{"formula": "Cd4SSe3", "sg": "P-4m2, #115", "xc": "DFT-HSE06", "calculated smallest direct gap [eV]": 1.623}
{"formula": "Pb3S2Se", "sg": "P-3m1, #164", "xc": "DFT-HSE06", "calculated smallest direct gap [eV]": 0.705}
{"formula": "SrInClBr2", "sg": "P21/m, #11", "case": "ε_biax = +2.4% in the (001) plane, all other strains zero", "xc": "HSE12s", "calculated smallest direct gap [eV]": 3.782}
{"formula": "Hg2Be4S3Se3", "sg": "P3m1, #156", "xc": "sX-LDA", "calculated smallest direct gap [eV]": 1.702}
{"formula": "SnPt2S2Se4", "sg": "Cm, #8", "xc": "rVV10", "remark": "doubtful: the gap is so narrow that the bands may be crossed or inverted", "calculated smallest direct gap [eV]": 0.700}
{"formula": "Ca2Mg2AsS2Cl", "sg": "Imm2, #44", "xc": "OFR2", "calculated smallest direct gap [eV]": 2.155}
{"formula": "ZrO2", "sg": "C2/m", "xc": "DFT-HSE06", "calculated smallest direct gap [eV]": 6.294, "measured": "ZrO2 (monoclinic, P21/c): smallest direct gap = 5.3 eV (electron energy loss spectroscopy)"}
{"formula": "LiBeAs", "sg": "P63mc, #186", "xc": "DFT (LDA)", "calculated smallest direct gap [eV]": 1.658}
{"formula": "NaAlSnTeSe3", "sg": "P1, #1", "case": "6 GPa", "xc": "DFT-r2SCAN", "calculated smallest direct gap [eV]": 2.051}
{"formula": "SrLaNO", "sg": "R3m, #160", "xc": "DFT (LDA)", "calculated smallest direct gap [eV]": 1.534}
{"formula": "cubic CdSe", "sg": "F-43m, #216", "xc": "DFT-r2SCAN", "calculated smallest direct gap [eV]": 1.062, "measured": "band gap = 1.7 eV (zincblende, 300 K)"}
{"formula": "Mg4GeSe5", "sg": "I4/m, #87", "case": "biaxially strained by +1% in the (001) plane", "xc": "DFT-HSE06", "calculated smallest direct gap [eV]": 1.753}